First-principles data

LiYTe2 in P3m1 by PET-MAD-S 1.6 (machine-learned potential) => bulk modulus B 29 GPa
Cd4Al2PNO4 in Cm by r2SCAN+D3(BJ) (remark: doubtful) => static k value 11.3
In2AlGaS4 in I-42m by PBEsol (remark: without LO-TO splitting) => highest optical phonon frequency at Γ 467 cm^-1
Rb2SnHg2Te4 in C2/m by HSEsol => theoretical band-gap energy 0.73 eV
NaBaSeF in P4/nmm by r2SCAN (remark: without LO-TO splitting) => highest optical phonon frequency at Γ 289 cm^-1
MgCN2 (magnesium cyanamide) in P63/mmc, -1.2% uniaxial strain along [1-100] by PBEsol => average volume per atom 10.8 Å³ per atom
CdCuSi in F-43m by SCAN+rVV10 => average DOS within approximately ±0.2 eV of the Fermi level 0.315 states/eV per atom, average Fermi velocity 10.68 10⁵ m/s
gamma-Si3N4 in Fd-3m by LDA => average volume per atom 8.2 Å³ per atom; vs experiment: Si3N4 (P63/m): volume = 10.39 Å³/atom (150 K, diffraction)
Mg3ZrRh4 in R-3m by PET-MAD-S 1.6 (machine-learned potential) => lowest zone-center optical phonon frequency (negative if imaginary) 116.3 cm^-1
LiAu2SbS4 in I-4, on the lattice of LiAg2SbS4 by SOGGA11 => theoretical band-gap energy 0.32 eV
TiTaAl2 in Pmmm by PET-OMAD-S (machine-learned potential) => bulk modulus B 128 GPa
NaTl2InBr4 in P2/m by PET-MAD-S 1.6 (machine-learned potential) => average volume per atom 34.3 Å³ per atom